DFT-r2SCAN predicts that a 2D sheet of InGaSe2 (remark: doubtful) has an EA of 4.1 eV.

PET-MAD-S 1.6+D3(BJ) (machine-learned potential) gives Na4SnO4 (P-1) (+2% uniaxial strain along [001]) a mean atomic volume of 15 Å^3/atom. As measured, unstrained Na4SnO4 (P-1) has a volume of 15.05 Å³/atom (293 K, diffraction).

PET-OMat-S (machine-learned potential) gives HfMo2VO8 (P-4m2) (remark: doubtful: it relaxed to a cell whose proportions differ from the given one's by over 8%) an elastic stiffness c44 of 32.00 GPa, a Poisson's ratio νH in the Hill approximation of 0.380, an isotropic aggregate VP of 6.310 km s⁻¹, a vt (polycrystal) of 2.780 km s⁻¹ and a Debye temperature from elastic constants of 396.0 K.

DFT (LDA) predicts that TiMo (Cmmm) has a frequency of the lowest Γ-point optical mode (negative values denote imaginary frequencies) of 183.6 cm^-1.

PET-OMat-S (machine-learned potential) predicts that Ni2GeSi (Pmn21) has a mean atomic volume of 13 Å^3/atom.

DFT (LDA) gives ScSbSe2Te (R3m) (remark: without LO-TO splitting) a highest phonon wavenumber at q = 0 (without LO–TO splitting) of 254 cm^-1.

DFT-PBEsol gives MgZnIn4O8 (F-43m) an electron effective mass m* of 0.20 m_e.

PET-MAD-S 1.6 (machine-learned potential) gives TaNbTe8 (P422) (remark: without LO-TO splitting) a highest phonon wavenumber at q = 0 (without LO–TO splitting) of 201 cm^-1.